In₃AlAs₂Bi₂ (#156)
functional: PET-OMat-S (machine-learned potential)
formation energy per atom: -0.06 eV per atom

TaTiGe₂ (#10)
functional: DFT (PBEsol)
formation energy per atom: -0.35 eV per atom

LiFeI4 (I-4)
functional: DFT (PBEsol)
remark: not the ground state
formation energy per atom: -0.66 eV per atom

β-cristobalite SiO2 (I-42d)
functional: rSCAN
remark: doubtful: it includes the strain energy of another functional's geometry
formation energy per atom: -3.07 eV per atom
lab value: SiO2 (alpha quartz, P3121): formation enthalpy -3.1471 eV/atom

Ca2AlTaO6 (Fm-3m)
functional: r2SCAN+D3(BJ)
formation energy per atom: -3.36 eV per atom

InNbO₄ (#13)
functional: hybrid DFT (HSE06)
formation energy per atom: -2.33 eV per atom

HfZr5In3N3 (Cm)
functional: GAM
formation energy per atom: -0.72 eV per atom

B2 ZnMn (Pm-3m)
functional: PET-OMat-S (machine-learned potential)
formation energy per atom: 0.04 eV per atom

AuBe5-type ZrNi5 (F-43m)
functional: SevenNet-0 (machine-learned potential)
formation energy per atom: -0.33 eV per atom
lab value: formation enthalpy -210 kJ/mol

Cr₂Sn (#139)
functional: PET-OMat-S (machine-learned potential)
formation energy per atom: 0.31 eV per atom

Ti4GaGe (P-6m2)
functional: DFT (PBEsol)
formation energy per atom: -0.55 eV per atom

Ba₂Ca₆Zn₃Ag (#107)
functional: DFT (r2SCAN)
formation energy per atom: -0.15 eV per atom

ordered MoS₁.₅Se₀.₅ (#156)
functional: SevenNet-0 (machine-learned potential)
remark: doubtful: it includes the strain energy of another functional's geometry
formation energy per atom: -0.85 eV per atom

ordered Mg₀.₂₅Hg₀.₇₅S (#12)
functional: DFT (PBEsol)
formation energy per atom: -0.41 eV per atom

CdGaAsSe (#160)
functional: PET-OMat-S (machine-learned potential)
formation energy per atom: -0.44 eV per atom

Ti₃VSi₂ (#65)
functional: DFT (PBEsol)
formation energy per atom: -0.59 eV per atom